Computed values

DFT (PBEsol) predicts that Sn₂Ge₂SeSTe₂ (Pm, No. 6) (superlattice with a 1 + 1 repeat) (remark: doubtful) has a harmonic average of the effective mass of holes over crystal directions of 0.127 m₀.
r2SCAN meta-GGA gives Mg2Si (Fm-3m) a ΔHf of -0.21 eV/atom. In experiments on it, the formation enthalpy is -67 kJ/mol.
RPA@r2SCAN gives HfVFeNi (P4mm, No. 99) a ΔHf of -0.16 eV/atom.
SevenNet-l3i5 (machine-learned potential) gives CsKRuI6 (F-43m) (1 + 1 superlattice) an atomic volume of 43.1 Å³ per atom.
TM predicts that InAg3Sb (Pmmn) has a calculated bandgap energy of 0.00 eV.
HISS gives Mg2LaSmCu4 (P-6m2) (1 + 1 superlattice) an electronic density of states near the Fermi level (within about 0.4 eV) of 0.505 states/eV per atom, a spin polarization near EF of 12.78 % and a maximum local spin moment of 5.790 μB.
HSE06 hybrid DFT gives CaCdGa₃ (I4̄m2, No. 119) an electronic density of states near the Fermi level (within about 0.4 eV) of 0.187 states/eV per atom.
PET-OMat-S (machine-learned potential) gives Hf2Ti2In2AlGa (Pmm2) (1 + 1 superlattice) an atomic volume of 18.9 Å³ per atom.
r2SCAN meta-GGA gives LuScMn₂Ru₂Ge₄ (C222, No. 21) a D_calc of 8.195 g/cm³, a ⟨dNN⟩ of 2.566 Å, an a-axis lattice constant of 5.588 Å, a lattice constant b of 10.67 Å, a unit-cell edge length c of 5.591 Å and an average nearest-neighbor distance around Ge (CN = 5) of 2.447 Å.
r2SCAN meta-GGA predicts that Rb2Pt3S4 (Fmmm) has a harmonic average of the effective mass of holes over crystal directions of 1.082 m₀.
r2SCAN meta-GGA predicts that full-Heusler Fe2TiGe (Fm-3m) has a ΔHf of -0.31 eV/atom.
MACE-MPA-0 (machine-learned potential) predicts that Mg2CoCd3 (R-3m) has a ΔHf of 0.08 eV/atom.